Simulation summary

At the PBE level, HfMn6Si6 [P6/mmm] shows an a-axis length of 4.963 Å and a c of 7.837 Å.
At the PET-OMat-S (machine-learned potential) level, K2HfMoO6 [P4/mmm] shows a volume per atom of 13.4 A^3/atom.
At the LDA+SOC level, LaScTe3 [P3m1] (on the lattice of LaAlTe3) shows an average electron effective mass of 2.40 m₀.
According to PBE+D3(BJ), HfTiCl8 [P2] has a volume per atom of 26.2 A^3/atom.
At the PBEsol level, CrZnSSe [Cm] (remark: not the ground state) shows a DOS near E_F (about ±0.4 eV) of 0.538 states/eV per atom and a largest atomic spin magnetic moment of 3.394 μB.
According to r²SCAN, MgCdZn2O4 [Pmm2] has an average electron effective mass of 0.22 m₀.
According to PET-OMat-S (machine-learned potential), Al2O3 [Pna21] (+2.4% equibiaxial strain in (010)) has a volume per atom of 9.5 A^3/atom. Experiment gives unstrained Al2O3 (Pna21) a volume of 9.03 Å³/atom (diffraction).
At the PBEsol level, LaScO3 [P3m1] shows a c44 of 72.85 GPa.
According to PBE+D3(BJ), WMoN2Br2 [P-6m2] (at a pressure of 5 GPa) has a volume per atom of 13.9 A^3/atom.
At the HSE06@PBE level, Mg5ZnO6 [Cmmm] (at a pressure of 5 GPa) shows a calculated E_g (direct) of 5.957 eV.
According to r²SCAN+rVV10, In2GaSeS3 [P3m1] (at a pressure of 3 GPa) has a calculated electronic band gap of 0.00 eV.
At the PBEsol level, PbSiS4 [I-4] shows a m_h* (harmonic average over directions) of 0.613 m₀, a shear modulus (VRH average) of 9.52 GPa, a VRH Young's modulus of 23.76 GPa, a c11 of 28.43 GPa and a c12 of 0.76 GPa.
At the PBE level, MnFePtNi5 [P4/mmm] (-3% equibiaxial strain in (100)) shows a DOS near E_F (about ±0.2 eV) of 0.802 states/eV per atom, a spin polarisation of the electronic states near the Fermi level of -29.52 % and a largest atomic spin magnetic moment of 3.177 μB.
At the bond-order (force field) level, Cd2SeTe [R3m] shows a volume per atom of 30.7 A^3/atom.
According to PBE, K3NbO8 [I-42m] has a lowest q = 0 optical phonon frequency ν_opt (minus sign if imaginary) of 28.77 1/cm, a ⟨ε_∞⟩ of 2.681, a directionally averaged long-wavelength refractive index of 1.637 and a double refraction (n_e − n_o) of -0.007.
At the HSEsol level, Ge5SSeTe3 [Cm] (+1% [010] uniaxial strain) shows a calculated E_g (direct) of 0.932 eV.
According to PBE, HfTiO4 [I-4m2] (+0.75% equibiaxial strain in (001)) has an ε_⊥ (normal to the (001) plane) of -0.956 %.
At the EAM (force field) level, Co3Al [P-3m1] (-2% uniaxial strain along [11-20]) shows an E_strained − E_unstrained of 0.830 meV per atom and a uniaxial stress (tension positive) of -1.530 GPa.
At the rSCAN level, MnP-type PtGe [Pnma] (+2.25% biaxial strain in the (001) plane) shows a DOS near E_F (about ±0.2 eV) of 0.229 states/eV per atom.
At the PBE level, Tl5RbCl5Br [Pmmm] (remark: doubtful) shows a m_h* (harmonic average over directions) of 0.510 m₀.
According to PBE+U, GdRhPdSi2 [P4/nmm] has a calculated E_g sampled on the k-grid (possibly larger than the full-zone gap, set to 0 when less than 0.1 eV) of 0.00 eV.
At the PBEsol level, SnS [Pnma] (-1.6% equibiaxial strain in (010)) shows an a-axis length of 10.96 Å, a cell length b of 4.030 Å, a c of 4.161 Å, a ρ_calc of 5.449 g/cm3, a ⟨d_NN⟩ of 2.613 Å and a shortest Sn–X distance (X in the first shell) of 2.613 Å. Measurements on SnS (Pnma) find a = 11.19, b = 3.98, c = 4.33 Å (295 K, synchrotron powder XRD, on the paper's own axes). Measurements on unstrained SnS (herzenbergite, Pnma) find a density of 5.197 g/cm³ (calculated from X-ray cell).
According to SevenNet-l3i5 (machine-learned potential), Co3Pd5Ni2 [P3m1] has a lowest q = 0 optical phonon frequency ν_opt (minus sign if imaginary) of 32.79 1/cm.
At the PBEsol level, InAlN2 [P3m1] ([0001] axis strained by +2%, remaining dimensions unchanged) shows a calculated electronic band gap of 0.68 eV. In experiments on Al0.5In0.5N (alloy, wurtzite, P63mc), the optical gap is 2.56 eV (film, sputtered on sapphire, degenerate n-type 10^20-10^21 cm-3, Burstein-Moss shifted).